First-principles data

| formula | symmetry | system | experiment | theory | remark | result |
|---|---|---|---|---|---|---|
| NaSrLaF6 | P3 | O dopant on a F site (next to 8 F, 1 La, 1 Na and 2 Sr), with 5.56% oxygen | - | DFT-HSE06 | - | theoretical largest eigenvalue gap in the neighborhood of the Fermi level 4.049 eV; theoretical E_LUMO − E_HOMO 3.733 eV; total magnetic moment per cell 1 Bohr magnetons; maximum atom-resolved spin moment 0.911 Bohr magnetons |
| B-Nb2O5 | - | - | Nb2O5 (amorphous): band gap = 3.4 eV | DFT-r2SCAN | - | theoretical largest eigenvalue gap in the neighborhood of the Fermi level 3.053 eV; theoretical E_LUMO − E_HOMO 3.053 eV |
| AlOCl | - | neutral Cl vacancy in a sheet, 24-atom cell | - | HLE17 | doubtful | theoretical largest eigenvalue gap in the neighborhood of the Fermi level 2.633 eV |
| ZnTa2O6 | P42/mnm | Bi substituting for Ta, 1 in 8 | undoped ZnTa2O6 (Pbcn): band gap = 4.36 eV | DFT-HSE06 | - | theoretical largest eigenvalue gap in the neighborhood of the Fermi level 2.971 eV; theoretical E_LUMO − E_HOMO 2.971 eV |
| Ga4P2AsSb | P222_1 | Te dopant on an As site, 1 in every 4 substituted | - | DFT (LDA) | - | theoretical largest eigenvalue gap in the neighborhood of the Fermi level 0.233 eV; theoretical E_LUMO − E_HOMO 0.000 eV |
| Pb5Sn2S7 | P-1 | - | - | DFT-r2SCAN | - | theoretical largest eigenvalue gap in the neighborhood of the Fermi level 0.267 eV; theoretical E_LUMO − E_HOMO 0.267 eV |
| HgC4N2H4Br2 | C2/m | - | - | r2SCAN+D4 | - | theoretical largest eigenvalue gap in the neighborhood of the Fermi level 2.614 eV; theoretical E_LUMO − E_HOMO 2.614 eV |
| In5GaP5As | Pmm2 | neutral In vacancy defect (site 5 of 5), 24 atoms/cell | - | DFT-HSE06 | - | theoretical largest eigenvalue gap in the neighborhood of the Fermi level 0.696 eV; theoretical E_LUMO − E_HOMO 0.000 eV |
| SrO2 | Cmcm | Mg dopant on a Sr site, with 25% magnesium | - | DFT-r2SCAN | - | theoretical largest eigenvalue gap in the neighborhood of the Fermi level 3.340 eV; theoretical E_LUMO − E_HOMO 3.340 eV |
| CdIn5Al2Sb8 | I-4 | far configuration | - | DFT-HSE06 | - | theoretical largest eigenvalue gap in the neighborhood of the Fermi level 0.715 eV; theoretical E_LUMO − E_HOMO 0.000 eV |
| HfVBr6 | P-31m | Se dopant on a Br site, 1 in every 18 substituted | - | r2SCAN0 | - | theoretical largest eigenvalue gap in the neighborhood of the Fermi level 2.870 eV; theoretical E_LUMO − E_HOMO 2.870 eV; total magnetic moment per cell 8 Bohr magnetons; maximum atom-resolved spin moment 2.628 Bohr magnetons |
| ε-InSe | P-6m2 | Mo dopant on a Se site (site 1 of 2), 1 in every 16 substituted | undoped InSe (P-6m2): band gap = 1.31 eV (4 K, near-band-edge photoluminescence peak) | DFT-HSE06 | doubtful: a hybrid seldom loses a moment, so this one has probably kept a false state from its start | theoretical largest eigenvalue gap in the neighborhood of the Fermi level 0.221 eV; theoretical E_LUMO − E_HOMO 0.000 eV; total magnetic moment per cell 0.000 Bohr magnetons; maximum atom-resolved spin moment 0.151 Bohr magnetons |
| wurtz-stannite Ag2CdSiS4 | - | As dopant on a S site (site 1 of 3), 1 in every 16 substituted | undoped Ag2CdSiS4 (Pmn21): band gap = 2.56 eV (powder, diffuse reflectance) | TM | - | theoretical largest eigenvalue gap in the neighborhood of the Fermi level 0.448 eV; theoretical E_LUMO − E_HOMO 0.129 eV |
| InAl3As2Sb2 | Cmm2 | - | - | HSE03 | - | theoretical largest eigenvalue gap in the neighborhood of the Fermi level 1.025 eV; theoretical E_LUMO − E_HOMO 1.025 eV |
| skutterudite IrAs3 | - | - | - | DFT-HSE06 | - | theoretical largest eigenvalue gap in the neighborhood of the Fermi level 0.765 eV; theoretical E_LUMO − E_HOMO 0.765 eV |
| Ba2VPO7 | Cm | neutral O vacancy (site 1 of 5), 33-atom cell | - | DFT-PBEsol | doubtful | theoretical largest eigenvalue gap in the neighborhood of the Fermi level 1.665 eV |
| chalcostibite CuSbS2 | Pnma | - | optical gap = 1.4 eV (taken as an indirect edge, at an unstated temperature, by diffuse reflectance, on a powder) | B3PW91 | - | theoretical largest eigenvalue gap in the neighborhood of the Fermi level 1.977 eV; theoretical E_LUMO − E_HOMO 1.977 eV |
| Ag2SnSiTe4 | Fmm2 | - | - | DFT-HSE06 | - | theoretical largest eigenvalue gap in the neighborhood of the Fermi level 0.688 eV; theoretical E_LUMO − E_HOMO 0.688 eV |
| ordered Mg0.5Cd0.5S | Pmmn | P dopant on a S site (next to 4 Cd and 2 Mg), 1 in every 16 substituted | - | DFT-PBEsol | - | theoretical largest eigenvalue gap in the neighborhood of the Fermi level 0.846 eV; theoretical E_LUMO − E_HOMO 0.000 eV |
| orthorhombic MgSiN2 | Pna21 | Cd substituting for Mg, 1 in 8 | undoped MgSiN2 (Pna21): band gap = 5.6 eV (X-ray emission and absorption) | DFT-r2SCAN | - | theoretical largest eigenvalue gap in the neighborhood of the Fermi level 4.022 eV; theoretical E_LUMO − E_HOMO 4.022 eV |
| Mg3Cd2HgTe6 | Cm | neutral Mg antisite on the Cd site (site 2 of 2), 36 atoms/cell | - | DFT-HSE06 | - | theoretical largest eigenvalue gap in the neighborhood of the Fermi level 1.826 eV; theoretical E_LUMO − E_HOMO 1.826 eV |
| Rb2NaCuF6 | Fm-3m | Au dopant on a Cu site, 1 in every 4 substituted | - | DD-r2SCANH | doubtful | theoretical largest eigenvalue gap in the neighborhood of the Fermi level 5.079 eV |
| monoclinic In2Ge2O7 | - | Au dopant on an In site, 1 in every 6 substituted | undoped In2Ge2O7 (C2/m): band gap = 4.43 eV | r2SCAN+D3(BJ) | doubtful | theoretical largest eigenvalue gap in the neighborhood of the Fermi level 1.075 eV |
| In2GaAl3N6 | Pm | neutral N vacancy defect (site 2 of 6), 24 atoms/cell | - | DFT-HSE06 | - | theoretical largest eigenvalue gap in the neighborhood of the Fermi level 2.295 eV; theoretical E_LUMO − E_HOMO 0.000 eV |